Formula, Space group, System, Theory, Remark, Result, expt.
cubic rubidium rhenium bromide (Rb2ReBr6), "Fm-3m, no. 225", -, r2SCAN+rVV10, -, maximum local moment m_max 1.97 Bohr magnetons; volume magnetization μ0M 0.00 T; ferromagnetic stabilization energy relative to the lowest competing magnetic order -17 meV per magnetic atom, -
TiRuOsGe, F-43m, -, r2SCAN meta-GGA, -, formation enthalpy -0.60 eV/atom, -
Ba6EuS7, R-3, -, GGA-PBE, -, atomic volume 32.1 Å^3/atom, -
cubic sodium silver antimonide (Na2AgSb), "F-43m, no. 216", -, r2SCAN meta-GGA, -, atomic volume 22.1 Å^3/atom, Na2AgSb (Cmcm): volume = 26.50 Å³/atom (diffraction)
rhombohedral cerium cobalt boride (Ce2Co5B2), "R-3m, no. 166", -, GGA-PBE, -, elastic shear modulus 79.8 GPa; elastic modulus (E) 207 GPa, -
trigonal sodium plutonium fluoride (Na2PuF6), "P-3, no. 147", -, r2SCAN meta-GGA, the magnetic order is undecided, magnetization M 0.44 Bohr magnetons per atom, -
1T'-TaTe2, -, -, r2SCAN meta-GGA, -, magnetization M 0.00 Bohr magnetons per atom, -
rhombohedral ZrFeBe2 intermetallic, "R-3m, no. 166", no spin, r2SCAN meta-GGA, -, atomic volume 12.0 Å^3/atom, -
tetragonal thallium copper iron selenide (TlCuFeSe2), "I-4m2, no. 119", -, r2SCAN meta-GGA, -, spin polarisation of the current along its most favourable direction 0.0 %; maximum altermagnetic splitting ΔE_max 0.00 eV; average altermagnetic spin splitting 0.000 eV, -
cubic titanium cobalt rhodium germanide (TiCoRhGe), "F-43m, no. 216", -, r2SCAN meta-GGA, -, formation enthalpy -0.63 eV/atom, -
Cs2MoTcCl9, R3m, -, r2SCAN+U, -, maximum local moment m_max 2.01 Bohr magnetons; volume magnetization μ0M 0.00 T, -
tetragonal hafnium vanadium hydride (HfV2H4), "I4_1/a, no. 88", -, r2SCAN meta-GGA, -, atomic volume 8.1 Å^3/atom, -
Sr2CuAlO4, P21/m, -, r2SCAN+rVV10, -, atomic volume 14.2 Å^3/atom, -
rhombohedral lithium cadmium titanium chloride (LiCd9Ti4Cl26), "R3, no. 146", -, r2SCAN+U+rVV10, the magnetic order is undecided, maximum local moment m_max 1.60 Bohr magnetons; volume magnetization μ0M 0.05 T; Fermi-level spin polarization magnitude 27 %; ferromagnetic stabilization energy relative to the lowest competing magnetic order -2 meV per magnetic atom, -
monoclinic silver cadmium fluoride (AgCdF5), "C2/c, no. 15", no spin, r2SCAN meta-GGA, -, theoretical Eg^dir 1.12 eV, -
Th6Mn23-type Zr6Fe23, -, -, r2SCAN meta-GGA, -, calculated density 7.50 g cm⁻³; E_compound − E_competing phases 4 meV/atom; cohesive energy Ec 5.01 eV/atom; density of states at the Fermi level 0.58 per eV per atom, -
cubic potassium titanium fluoride (KTiF3), "Pm-3m, no. 221", -, r2SCAN+rVV10, -, calculated density 3.30 g cm⁻³; cohesive energy Ec 4.86 eV/atom, -
monoclinic copper vanadium sulfide (Cu3V4S8), "Cm, no. 8", -, r2SCAN meta-GGA, -, calculated density 4.28 g cm⁻³; E_compound − E_competing phases 73 meV/atom; cohesive energy Ec 4.52 eV/atom, -
monoclinic PbNiSi2O6, "C2/c, no. 15", -, r2SCAN+U, -, magnetization M 0.00 Bohr magnetons per atom, -
monoclinic strontium bismuth fluoride (SrBiF5), "C2/c, no. 15", -, GGA-PBE, -, atomic volume 15.1 Å^3/atom, -
orthorhombic Si2CN, "Pnnm, no. 58", -, r2SCAN meta-GGA, -, formation enthalpy -0.54 eV/atom, -
orthorhombic barium iron oxide (Ba4FeO5), "Pmmm, no. 47", -, r2SCAN+U, -, calculated density 5.96 g cm⁻³; E_compound − E_competing phases 32 meV/atom, -
scheelite-type CaWO4, -, -, r2SCAN meta-GGA, -, bulk elastic modulus 85 GPa, "bulk modulus = 74 GPa (scheelite, powder, ADXRD in diamond-anvil cell)"
hexagonal Sc3Hf6Os3PtSi, "P6_3/mmc, no. 194", -, r2SCAN meta-GGA, -, atomic volume 19.2 Å^3/atom, -
trigonal lead sulfide (Pb2S), "P-3m1, no. 164", -, r2SCAN+rVV10, -, atomic volume 27.0 Å^3/atom, -
monoclinic silver bromide (AgBr2), "C2/m, no. 12", -, HSEsol, -, magnetization M 0.33 Bohr magnetons per atom, -
orthorhombic Ga2SeS2, "Imm2, no. 44", -, r2SCAN+D4, -, theoretical Eg 1.16 eV, -
Fe7As, I4/mmm, -, r2SCAN meta-GGA, -, formation enthalpy -0.02 eV/atom, -
orthorhombic potassium iron sulfide (K2Fe3S4), "Ibam, no. 72", -, r2SCAN meta-GGA, -, magnetization M 0.00 Bohr magnetons per atom, -
tetragonal cobalt zinc arsenide (CoZnAs), "P4/nmm, no. 129", -, r2SCAN meta-GGA, -, formation enthalpy -0.14 eV/atom, -
NiGaF6, R-3, element: Ni, PBEsol+U+V, -, mean linear-response U 7.15 eV; mean extended Hubbard parameter V for metal–ligand pairs (linear response) 1.31 eV; d-orbital contribution to the valence band maximum from PBEsol+U+V 4 %, -
orthorhombic BaMnO(BO3), "Pnma, no. 62", -, r2SCAN+U+rVV10, -, formation enthalpy -2.72 eV/atom, -